Computed values

wurtzite GaP (No. 186), +3% biaxial strain in the (11-20) plane by PBEsol -> calculated bandgap energy 1.0 eV; vs measured: GaP (P63mc): band gap = 2.19 eV (nanostructure, film, 10 K, photoluminescence excitation)
Cu4 O1 S1 (No. 215) by PBE -> calculated bandgap energy 1.2 eV
NiAs-type AlAs (No. 194) by LAK -> calculated bandgap energy 0.0 eV; vs measured: AlAs (F-43m): band gap = 2.16 eV (approximate)
Al2GaP2As (P3m1), +2% uniaxial strain along [11-20], other dimensions held by PBEsol -> calculated bandgap energy 1.1 eV
Be3 Cu1 O4 (No. 38) by r²SCAN+rVV10 -> calculated bandgap energy 0.0 eV
zinc-blende InP (No. 216), -1.5% uniaxial strain along [110] by r²SCAN+D3(BJ) -> calculated bandgap energy 1.0 eV; vs measured: unstrained InP (sphalerite, F-43m): band gap = 1.35 eV (at Γ)
ordered Ge1.5Si1.5N4 (No. 146), -3% biaxial strain in the (0001) plane by PBEsol -> calculated bandgap energy 3.3 eV
Br1 S1 Sb1, isolated sheet by LDA -> calculated bandgap energy 0.5 eV
B2 Ga1 N2 P1 (No. 156), at 10 GPa by HSE06@PBE -> calculated bandgap energy 1.2 eV
ordered Si0.5Ge0.5 (No. 156), -0.5% uniaxial strain along [1-100] by HSE06@PBE -> calculated bandgap energy 0.8 eV; vs measured: Si0.5Ge0.5 (alloy, amorphous): optical gap = 1.45 eV (film, hydrogenated a-Si,Ge:H, about 50 at.% Ge, glow discharge, Tauc plot)
N5 Ta1 Ti3 Zr1 (No. 107) by HSE06 -> calculated bandgap energy 0.0 eV
W3MoS4Se4 (P-6m2) by HSE06 -> calculated bandgap energy 1.0 eV